Computed values

PET-OMat-S (machine-learned potential) run on FeAl₂Co₃ (P3̄m1) finished: Hill-averaged shear modulus GH = 99.80 GPa, Young's modulus (Voigt–Reuss–Hill average) = 252.9 GPa, maximum zone-centre phonon frequency ω_max of the modelled cell = 354.5 cm^-1, excess enthalpy over a mechanical mixture of Pm3̄m CoFe and Pm3̄m CoAl = -4.036 meV/atom
PET-OMat-S (machine-learned potential) run on NiTiSi₂ (Pmmn) finished: Hill-averaged shear modulus GH = 61.22 GPa, Young's modulus (Voigt–Reuss–Hill average) = 160.2 GPa, Poisson's ratio (Voigt–Reuss–Hill average) = 0.308, longitudinal sound velocity vl (polycrystalline) = 6.669 km/s, vt (polycrystal) = 3.513 km/s, elastic Debye temperature θD = 489.7 K
SevenNet-0 (machine-learned potential) run on Al (Fm3̄m) finished: Hill-averaged shear modulus GH = 22.22 GPa, Young's modulus (Voigt–Reuss–Hill average) = 61.06 GPa, elastic stiffness constant C11 = 107.2 GPa, elastic stiffness constant C12 = 67.45 GPa, elastic stiffness constant C44 = 23.96 GPa, Poisson's ratio (Voigt–Reuss–Hill average) = 0.374; vs experimental value: shear modulus = 26 GPa (typical value), Young's modulus = 70 GPa (thin rod), C11 = 107.3 GPa (fcc, single crystal, 298 K), C12 = 60.41 GPa (single crystal, 300 K), C44 = 28.4 GPa (cubic, single crystal), Poisson's ratio = 0.35 (fcc)
MACE-MPA-0 (machine-learned potential) run on ordered Mg₀.₅Zn₀.₅Si₀.₅Ge₀.₅O₃ (R3) finished: Hill-averaged shear modulus GH = 83.83 GPa, Young's modulus (Voigt–Reuss–Hill average) = 216.4 GPa, elastic stiffness constant C11 = 365.4 GPa, elastic stiffness constant C12 = 139.9 GPa, elastic stiffness constant C13 = 74.57 GPa, elastic stiffness constant C33 = 274.5 GPa
PET-MAD-S 1.6+D3(BJ) (machine-learned potential) run on BiSbS2I2 (Pmc21) finished: Hill-averaged shear modulus GH = 11.22 GPa, Young's modulus (Voigt–Reuss–Hill average) = 28.67 GPa, Poisson's ratio (Voigt–Reuss–Hill average) = 0.277
PET-OMat-S (machine-learned potential) run on Sn3Si7C2 (Cm) finished: Hill-averaged shear modulus GH = 24.37 GPa, Young's modulus (Voigt–Reuss–Hill average) = 65.51 GPa, maximum zone-centre phonon frequency ω_max of the modelled cell = 766.3 cm^-1, Poisson's ratio (Voigt–Reuss–Hill average) = 0.344, longitudinal sound velocity vl (polycrystalline) = 4.903 km/s, vt (polycrystal) = 2.389 km/s
GFN1-xTB (tight binding) run on Ga₃InAl₂P₆ (Cm) finished: Hill-averaged shear modulus GH = 36.62 GPa, Young's modulus (Voigt–Reuss–Hill average) = 93.74 GPa, maximum zone-centre phonon frequency ω_max of the modelled cell = 396.9 cm^-1
PET-OMat-S (machine-learned potential) run on In₈AuCuMn₂ (P422) (remark: not the ground state) finished: Hill-averaged shear modulus GH = 18.33 GPa, Young's modulus (Voigt–Reuss–Hill average) = 50.62 GPa, maximum zone-centre phonon frequency ω_max of the modelled cell = 206.5 cm^-1, excess enthalpy over a mechanical mixture of I422 MnCuIn₄ and I422 MnAuIn₄ = 0.942 meV/atom, Poisson's ratio (Voigt–Reuss–Hill average) = 0.381, longitudinal sound velocity vl (polycrystalline) = 3.329 km/s
GGA-PBE run on Al2CTe (R3m) finished: Hill-averaged shear modulus GH = 38.51 GPa, Young's modulus (Voigt–Reuss–Hill average) = 95.04 GPa, elastic stiffness constant C11 = 153.7 GPa, elastic stiffness constant C12 = 31.46 GPa, elastic stiffness constant C13 = 21.64 GPa, elastic stiffness constant C33 = 95.20 GPa
SevenNet-0+D3(BJ) (machine-learned potential) run on AlIn₂N₂P (Cm) finished: Hill-averaged shear modulus GH = 28.20 GPa, Young's modulus (Voigt–Reuss–Hill average) = 76.99 GPa, Poisson's ratio (Voigt–Reuss–Hill average) = 0.365, empirical-model Hv = 4.258 GPa, longitudinal sound velocity vl (polycrystalline) = 5.072 km/s, vt (polycrystal) = 2.338 km/s
PET-OMat-S (machine-learned potential) run on Na3LiGe8N12 (Cm) finished: Hill-averaged shear modulus GH = 78.59 GPa, Young's modulus (Voigt–Reuss–Hill average) = 195.9 GPa, maximum zone-centre phonon frequency ω_max of the modelled cell = 909.8 cm^-1, excess enthalpy over a mechanical mixture of Cmc21 LiGe₂N₃ and Cmc21 NaGe₂N₃ = 9.643 meV/atom, Poisson's ratio (Voigt–Reuss–Hill average) = 0.247, longitudinal sound velocity vl (polycrystalline) = 7.105 km/s
PET-OMat-S+D3(BJ) (machine-learned potential) run on MoW2Se3Te3 (Cm) finished: Hill-averaged shear modulus GH = 36.14 GPa, Young's modulus (Voigt–Reuss–Hill average) = 89.26 GPa, maximum zone-centre phonon frequency ω_max of the modelled cell = 301.4 cm^-1, excess enthalpy over a mechanical mixture of R3m MoSeTe and R3m WSeTe = 0.295 meV/atom, Poisson's ratio (Voigt–Reuss–Hill average) = 0.235
GGA-PBE run on AlY₂N₃ (Immm) finished: Hill-averaged shear modulus GH = 88.69 GPa, Young's modulus (Voigt–Reuss–Hill average) = 226.1 GPa
EAM (force field) run on Cu₅Au₂ (C2/m) (remark: doubtful: it relaxed to a cell whose proportions differ from the given one's by over 8%) finished: Hill-averaged shear modulus GH = 45.11 GPa, Young's modulus (Voigt–Reuss–Hill average) = 125.7 GPa
PET-OMAD-S (machine-learned potential) run on rock-salt TaC (Fm-3m) finished: Hill-averaged shear modulus GH = 156.3 GPa, Young's modulus (Voigt–Reuss–Hill average) = 400.9 GPa, elastic stiffness constant C11 = 663.3 GPa, elastic stiffness constant C12 = 129.3 GPa, elastic stiffness constant C44 = 107.5 GPa, Poisson's ratio (Voigt–Reuss–Hill average) = 0.282; vs experimental value: shear modulus = 220 GPa (B1, 300 K), Young's modulus = 560 GPa, C11 = 595 GPa (B1, single crystal, ultrasonics), C12 = 150 GPa (B1, single crystal, neutron data), C44 = 190 GPa (B1, single crystal, neutron data), Poisson's ratio = 0.24 (experiment of Brown et al. 1966)
GGA-PBE run on ZnCdMgO₃ (Cmc2₁) finished: Hill-averaged shear modulus GH = 32.63 GPa, Young's modulus (Voigt–Reuss–Hill average) = 88.90 GPa